Na5Ca7Co4N12 (space group #6) by r2SCAN => G-modulus 30 GPa, Young's modulus E 77 GPa
Ni6Ag3Cd2In13 (space group P-3m1) by r2SCAN => bulk elastic modulus 87 GPa
InAlTe2 (space group #140), (110)-oriented surface by r²SCAN+rVV10 => surface energy σ 0.3 J m-2
Li7AlNb2O10 (space group P2/c) by r2SCAN => net spin moment 0.0 μ_B/atom
SnGe4Si3 (space group #121) by r²SCAN+rVV10 => bulk elastic modulus 78 GPa
NaPd4 (space group #87) by r2SCAN => volume 16 Å³ per atom
NaLuPt6Ag2B2 (space group #38) by r2SCAN => theoretical density 14.15 g/cm³, E_hull (compound itself excluded from the hull) 113 meV/atom, cohesive energy of the solid 5.29 eV atom⁻¹, Fermi-level density of states 0.16 per eV per atom
Ge7Se12Cl4 (space group #81) by r²SCAN+rVV10 => formation energy -0.5 eV atom⁻¹
Zr2Ni2Cu5 (space group #12) by r2SCAN => volume 13 Å³ per atom
MgHfAs2 (space group #156), (01-13)-oriented surface by r2SCAN => surface energy σ 0.8 J m-2
Cu29Be3Ge4 (space group #157) by r2SCAN => net spin moment 0.0 μ_B/atom
BaIrTe3 (space group #62) by r2SCAN => formation energy -0.9 eV atom⁻¹
Zr3B4Bi2 (space group #187) by r2SCAN => theoretical density 8.12 g/cm³, cohesive energy of the solid 5.91 eV atom⁻¹, Fermi-level density of states 0.243 per eV per atom
Cs4In3AlTe8 (space group #9), (010)-oriented surface by r²SCAN+rVV10 => surface energy σ 0.4 J m-2
Sr3Ti4O11 (space group #66) by r²SCAN+U => net spin moment 0.0 μ_B/atom
Ge2(SO3)(SeO3)3 (space group #148) by r²SCAN+rVV10 => formation energy -1.2 eV atom⁻¹
SrBi2O6 (space group P-31m), (2-1-12) surface by r2SCAN => surface energy σ 0.8 J m-2
Li2GdScNb20O32 (space group P1) by r2SCAN => formation energy -2.6 eV atom⁻¹
CsTi3O6 (space group #8), (001)-oriented surface by r2SCAN (remark: may be polar) => surface energy σ 0.3 J m-2
SnSe2 (space group I-42d) by HSE06 => calculated direct gap E_g^dir 2.00 eV; vs experiment: SnSe2 (CdI2 type (C6), P-3m1): smallest direct gap 1.62 eV (direct transition, optical absorption)
TlNbB2O6 (space group #33) by HSE06 => calculated energy gap 4.8 eV
MoO3 (space group #19) by r2SCAN => calculated energy gap 2.2 eV; vs experiment: MoO3 (orthorhombic alpha-MoO3, Pnma): band gap 3.2 eV
Ba4Be3SiO6N2 (space group #5) by HSE06 => calculated energy gap 4.2 eV
GaAl3Te6 (space group #1) by r2SCAN => theoretical density 4.66 g/cm³, E_hull (compound itself excluded from the hull) 14 meV/atom, cohesive energy of the solid 3.23 eV atom⁻¹
Ba4Nb12O19 (space group #65) by r2SCAN => surface energy of the most stable facet and termination 0.91 J m-2
Na3ScF6 (space group #148), (11-20)-oriented surface by r²SCAN+rVV10 => surface energy σ 0.5 J m-2
LaCuSb2 (space group #139), (105)-oriented surface by r2SCAN => E_vac − E_F 4.1 eV
La6AgSb5 (space group Cmcm) by r2SCAN => average energy of a set of vacancies 1.25 eV
BaSi2O5 (space group Cmce), (112) surface by r2SCAN => surface energy σ 0.5 J m-2
Cs6AlSb3 (space group #194) by r²SCANh => formation energy -0.6 eV atom⁻¹
CuScS2 (space group #156), (01-13)-oriented surface by r2SCAN => surface energy σ 0.6 J m-2
Mn9Fe11Ge12 (space group #189) by r2SCAN => maximum local magnetic moment 3.45 μ_B, net magnetization 1.51 T, abs(P(E_F)) 32 %, min(E_non-FM) − E_FM 51 meV per magnetic atom